ordered MgSe0.5S0.5 (No. 156) by r2SCAN => thermal expansion at 300 K (a) 6.8 ppm/K, thermal expansion at 300 K (b) 6.8 ppm/K, thermal expansion at 300 K (c) 3.4 ppm/K
LaCrOS2 (Pnma) by r2SCAN => thermal expansion at 300 K (a) 9.4 ppm/K, thermal expansion at 300 K (b) 9.3 ppm/K, thermal expansion at 300 K (c) 10.6 ppm/K
TiVN2 (No. 123) by r2SCAN => thermal expansion at 300 K (a) 4.1 ppm/K, thermal expansion at 300 K (b) 4.1 ppm/K, thermal expansion at 300 K (c) 10.3 ppm/K
CuAu-ordered Ga0.5Al0.5As (No. 115) by r2SCAN => thermal expansion at 300 K (a) 5.5 ppm/K, thermal expansion at 300 K (b) 5.5 ppm/K, thermal expansion at 300 K (c) 5.3 ppm/K
Ti2AlC MAX phase by r2SCAN => thermal expansion at 300 K (a) 7.0 ppm/K, thermal expansion at 300 K (b) 7.0 ppm/K, thermal expansion at 300 K (c) 6.4 ppm/K [experiment: linear thermal expansion coefficient = 8.2 10⁻⁶/K (polycrystal, 298 to 1573 K, dilatometry), linear thermal expansion coefficient = 9.2 10⁻⁶/K (211 MAX phase, along c, high-temperature diffraction)]
beta-GaS (No. 194) by r2SCAN+rVV10 => thermal expansion at 300 K (a) 7.5 ppm/K, thermal expansion at 300 K (b) 7.5 ppm/K, thermal expansion at 300 K (c) 12.9 ppm/K
M-type LuTaO4 (No. 15) by r2SCAN => thermal expansion at 300 K (a) 17.0 ppm/K, thermal expansion at 300 K (b) 8.7 ppm/K, thermal expansion at 300 K (c) 7.3 ppm/K
Cu3Sn (No. 194) by r2SCAN => thermal expansion at 300 K (a) 22.0 ppm/K, thermal expansion at 300 K (b) 22.0 ppm/K, thermal expansion at 300 K (c) 14.2 ppm/K [experiment: Cu3Sn (Cmcm): linear thermal expansion coefficient = 19 10⁻⁶/K (polycrystal, 293 K, push-rod dilatometry); Cu3Sn (phase not stated): linear thermal expansion coefficient = 19 10⁻⁶/K (298 K)]
Ba3Si4 (P42/mnm) by r2SCAN => thermal expansion at 300 K (a) 18.2 ppm/K, thermal expansion at 300 K (b) 18.2 ppm/K, thermal expansion at 300 K (c) 2.5 ppm/K
LaPO4 (P21/c) by r2SCAN => thermal expansion at 300 K (a) 9.9 ppm/K, thermal expansion at 300 K (b) 6.5 ppm/K, thermal expansion at 300 K (c) 8.5 ppm/K [experiment: linear thermal expansion coefficient = 10.5 10⁻⁶/K (monazite)]
TiCrP (P-62m) by r2SCAN => thermal expansion at 300 K (a) 5.8 ppm/K, thermal expansion at 300 K (b) 5.8 ppm/K, thermal expansion at 300 K (c) 21.0 ppm/K
BiInO3 (No. 62) by r2SCAN => thermal expansion at 300 K (a) 0.0 ppm/K, thermal expansion at 300 K (b) 11.5 ppm/K, thermal expansion at 300 K (c) 11.6 ppm/K